Q: What does PBE+D3 give for InAgSTe in I2_12_12_1 (uniaxial ε_[010] = -2.25%, ε_⊥ = 0)?
A: The theoretical direct band gap is 0.413 eV.

Task: estimate the DFT-PBE result for NaLuSSe in I4_1md (uniaxial strain ε = +1.5% along [110]).
Answer: hole effective mass (harmonic mean over directions) 0.431 m₀, E_strained − E_unstrained 1.330 meV/atom and uniaxial stress (tension positive) 1.232 GPa

Task: estimate the vdW-DF result for Pt2Si in I4/mmm (remark: doubtful: the differences between the cells may be largely numerical noise or rounding).
Answer: lowest ω_opt(Γ) (< 0 if imaginary) 124.4 cm-1

Task: estimate the HSE06@PBE result for GeSiO4 in P-3m1.
Answer: theoretical direct band gap 5.559 eV

Task: estimate the rev-vdW-DF2 result for a freestanding sheet of ReMoSe4 (+2.25% uniaxial strain along the shortest lattice vector, other dimensions fixed).
Answer: D(E) averaged from about 0.2 eV below to about 0.2 eV above E_F 0.538 states/eV per atom, E_strained − E_unstrained 4.446 meV/atom and σ_2D (uniaxial, tensile positive) 1.796 N/m

Q: What does PBE+D3 give for CeLaBr6 in P-6?
A: The largest local spin magnetic moment μ_spin is 0.957 μ_B.

Task: estimate the DFT-PBEsol result for ThSbTe in P4/nmm.
Answer: D(E) averaged from about 0.2 eV below to about 0.2 eV above E_F 0.484 states/eV per atom

Q: What does DFT-PBE give for Fe4SrBaSe6 in Amm2 (without spin polarization)?
A: The average volume per atom is 22.3 Å^3/atom.

Q: What does DFT (LDA) give for ordered Hf0.5Zr0.5O2 in P-4m2?
A: The theoretical band-gap energy is 4.15 eV.

Task: estimate the PET-OMat-S (machine-learned potential) result for Ti2SrBaO6 in Amm2 (+4.5% biaxial strain parallel to (001), zero out-of-plane strain).
Answer: E_strained − E_unstrained 47.53 meV/atom and mean in-plane stress σ_∥ (positive = tensile) 11.49 GPa

Task: estimate the DFT-PBE result for ilmenite-type BiNaO3.
Answer: average volume per atom 15.1 Å^3/atom
In experiments on it, the volume is 14.31 Å³/atom (diffraction).

Task: estimate the PBE+D3(BJ) result for 2H-WSe2 (+3% biaxial strain parallel to (0001), zero out-of-plane strain).
Answer: theoretical band-gap energy 0.85 eV
Experimentally, unstrained WSe2 (P63/mmc) has a band gap of 1.2 eV (indirect).

Q: What does DFT-PBEsol give for K2CdZnSb2 in P-6m2?
A: The enthalpy of formation is -0.34 eV/atom.

Q: What does DFT-PBE give for FeNiGe2 in Pmc21 (-2.25% biaxial strain in the (001) plane, other dimensions held)?
A: The net spin moment is 0.21 μB/atom.

Q: What does MACE-MPA-0+D3(BJ) (machine-learned potential) give for Ti2HfBa3O9 in Cmmm (remark: without LO-TO splitting)?
A: The maximum zone-center phonon frequency (no LO-TO splitting) is 762 cm-1.

Task: estimate the HSE06@PBE result for Al6P3As2Sb in C2 (shear strain of +3.6% between the [010] and [001] directions).
Answer: theoretical band-gap energy 1.47 eV

Task: estimate the HSE06@PBE result for hexagonal GaP (+1.5% biaxial strain parallel to (0001), zero out-of-plane strain).
Answer: theoretical band-gap energy 1.79 eV
Measurements on GaP (P63mc) find a band gap of 2.19 eV (nanostructure, film, 10 K, photoluminescence excitation).

Task: estimate the DFT-PBE result for ordered MnS0.5Te0.5 in R3m (shear strain of +1.5% between the [0001] and [11-20] directions).
Answer: net spin moment 2.42 μB/atom

Task: estimate the DFT-PBE result for t-ZrO2 (at a pressure of 7.5 GPa) (remark: without LO-TO splitting).
Answer: maximum zone-center phonon frequency (no LO-TO splitting) 652 cm-1
Experiment gives ZrO2 (tetragonal, P42/nmc) at ambient pressure a highest zone-centre phonon of 648 cm⁻¹ (powder, Raman spectroscopy).

Task: estimate the DFT-PBE result for MoW3S4Se4 in Pm (uniaxial ε_[010] = +1.5%, ε_⊥ = 0).
Answer: theoretical direct band gap 1.249 eV

Q: What does DFT (LDA) give for In2ZnP2Br2 in R3m?
A: The D(E) averaged from about 0.4 eV below to about 0.4 eV above E_F is 0.251 states/eV per atom.

Q: What does DFT-PBEsol give for TiVO4 in Pc (-3% biaxial strain in the (010) plane)?
A: The net spin moment is 0.17 μB/atom.

Task: estimate the DFT (r2SCAN) result for Hf4CN3 in Pm-3m (on the lattice of Nb4CN3).
Answer: D(E) averaged from about 0.2 eV below to about 0.2 eV above E_F 0.238 states/eV per atom

Task: estimate the DFT-PBE result for Al2W3Ti3C4 in P-3m1.
Answer: second-order elastic constant C33 352.6 GPa and second-order elastic constant C44 157.0 GPa